Calculated properties

## vanadium dioxide (VO2) (Pa-3, no. 205)
r2SCAN results
E_f: -2.45 eV atom⁻¹
measured: V2O4 (alpha, P21/c): formation enthalpy = -1427.2 kJ/mol (298 K)

## MgScInSiO6 (R3, no. 146)
MACE-MPA-0 (machine-learned potential) results
elastic constant C44: 81.55 GPa
polycrystalline Poisson's ratio ν (Hill average): 0.255
longitudinal sound velocity v_l (polycrystalline): 7.426 km/s
speed of sound (shear waves, polycrystal): 4.257 km/s
Debye temperature (elastic): 641.9 K

## AuIn2 (I4/mcm, no. 140)
WC results
near-Fermi-level density of states (DOS, window half-width ≈ 0.2 eV): 0.386 states/eV per atom

## Hf2MoPt (P4/mmm, no. 123)
LDA results
E_f: -0.64 eV atom⁻¹

## CdCoO2 (P4/mmm)
PBEsol results
remark: without LO-TO splitting
highest-frequency Γ mode without LO–TO splitting: 454 cm^-1

## CuZnAlSe3 (Cm, no. 8)
AM05 results
volume per atom: 22.4 Å³/atom

## ferroelectric orthorhombic zirconium oxide
LDA results
volume per atom: 10.9 Å³/atom
measured: volume = 11.28 Å³/atom (diffraction)

## Cs2RbRhO6 (Fm-3m, no. 225)
PBEsol results
volume per atom: 18.7 Å³/atom